Computed values

r2SCAN predicts that TiVO$_4$ [P2$_1$/m, monoclinic] has a largest atomic spin magnetic moment of 0.783 μB.
r²SCAN+D3(BJ)-ATM predicts that a sheet of V2CdBr6 [C2/m] (2 layers) (remark: not the ground state) has a largest atomic spin magnetic moment of 2.710 μB.
r²SCAN+rVV10 gives MnTiF6 [R-3] a largest atomic spin magnetic moment of 4.390 μB.
HSE06 predicts that PbRuTeO$_6$ [P312, trigonal] has a largest atomic spin magnetic moment of 1.536 μB.
r²SCAN+rVV10 gives Mo$_2$VSe$_2$Te$_4$ [P3m1, trigonal] a largest atomic spin magnetic moment of 1.261 μB.
HSE12s gives the (0 1 0) face of CoAl$_2$TeO$_8$ [Cmmm, orthorhombic] (9.5 Å film) a largest atomic spin magnetic moment of 1.331 μB.
BLYP gives F6NaRu [C2] a largest atomic spin magnetic moment of 1.970 μB.
PBEsol predicts that KEuPdO3 [C2/m] has a largest atomic spin magnetic moment of 6.137 μB.
Experiment gives CaCoOS (P63mc) an ordered moment of 2.72 μB (for Co, 8 K, neutron powder diffraction). BEEF-vdW predicts that CaCoOS [Cmc2$_1$, orthorhombic] has a largest atomic spin magnetic moment of 2.156 μB.
PBEsol+U predicts that U$_2$SiGeO$_8$ [I$\bar{4}$, tetragonal] has a largest atomic spin magnetic moment of 2.056 μB.
r²SCAN+D3(BJ) gives the (0 1 0) face of Sc$_2$V$_2$O$_7$ [C2/m, monoclinic] (8.9 Å film) a largest atomic spin magnetic moment of 0.819 μB.
r²SCAN+rVV10 gives Fr$_3$FeF$_6$ [Fm$\bar{3}$m, cubic] a largest atomic spin magnetic moment of 4.168 μB.
AM05 predicts that substitutional selenium on the chlorine site (SeCl) in K$_4$HClBr$_2$ [P2/m, monoclinic] (1 in 4) (remark: doubtful: differences from other cells or methods may come from unequal k-meshes, smearings or other settings) has a largest atomic spin magnetic moment of 0.418 μB.
r2SCAN predicts that substitutional niobium on the titanium site (NbTi) in Tl$_3$TiOF$_5$ [P1, triclinic] (1 in 4) (remark: doubtful: two programs disagree under PBEsol) has a largest atomic spin magnetic moment of 0.486 μB.
r2SCAN predicts that H substituting for O (next to 2 Ga and 1 Ta) in wolframite-type GaTaO4 [P2/c] (1 in 16) (remark: doubtful: differences from other cells or methods may come from unequal k-meshes, smearings or other settings) has a largest atomic spin magnetic moment of 0.292 μB.
SCAN+rVV10 gives Sr2FeNbO6 [P21/c] (remark: not the ground state) a largest atomic spin magnetic moment of 4.137 μB.